compound & symmetry & method & calculated energy band gap [eV] & measured \\
\hline
Ti2CrB6 & P6/mmm, no. 191 & r²SCAN & 0.0 & - \\
CaSeBr & C2/m, no. 12 & HSE & 1.8 & - \\
CaLa2I6 & C2/m, no. 12 & r2SCAN+rVV10 & 0.4 & - \\
stibiotantalite (TaSbO4) & - & r²SCAN & 3.5 & band gap = 3.7 eV (powder, diffuse reflectance) \\